DFT results

ordered Sn₀.₅Si₀.₅O₂ [Pmn2₁, No. 31]
functional: PET-OMAD-S+D3(BJ) (machine-learned potential)
volume: 10 Å³/atom

Cd4Ca4AsP3Cl4 [P-6m2]
functional: PBE+D4
volume: 27 Å³/atom

CaAgAs [P6̄2m, No. 189]
functional: DFT-PBE
volume: 22 Å³/atom
lab value: volume = 21.32 Å³/atom (diffraction)

silicon (Si) [C2/m, No. 12]
functional: PET-OMAD-S (machine-learned potential)
volume: 21 Å³/atom
lab value: Si (Fd-3m): volume = 20.02 Å³/atom (298 K, diffraction)

Y2ScAlN4 [Cm]
functional: DFT-PBE
volume: 15 Å³/atom

InS [I4/mcm]
functional: DFT-PBEsol
volume: 24 Å³/atom
lab value: InS (Pnnm): volume = 23.29 Å³/atom (diffraction)

Se₂S [C2, No. 5]
functional: DFT (LDA)
volume: 22 Å³/atom

VAu4 [I4/m]
functional: DFT-PBE
volume: 17 Å³/atom

SnCSi₂O₈ [C2, No. 5]
functional: MACE-MPA-0 (machine-learned potential)
volume: 13 Å³/atom

Al2PAs [P3m1]
functional: DFT-PBE
volume: 22 Å³/atom

Hf₂SnGeO₈ [Pm, No. 6]
functional: DFT-PBE
volume: 12 Å³/atom

β-mercury sulfide [F4̄3m, No. 216]
functional: DFT-PBEsol
volume: 26 Å³/atom
lab value: volume = 25.05 Å³/atom (diffraction)

CsYHgS₃ [Cmcm, No. 63]
functional: vdW-DF-cx
volume: 28 Å³/atom

Sn₄S₅Te₂Se [Cm, No. 8]
functional: SevenNet-l3i5 (machine-learned potential)
volume: 28 Å³/atom

Ti₃CN₂ [P3̄m1, No. 164]
functional: DFT-r2SCAN
volume: 10 Å³/atom

Cd₃ZnTe₂Se₂ [Cmm2, No. 35]
functional: Stillinger-Weber (force field)
volume: 29 Å³/atom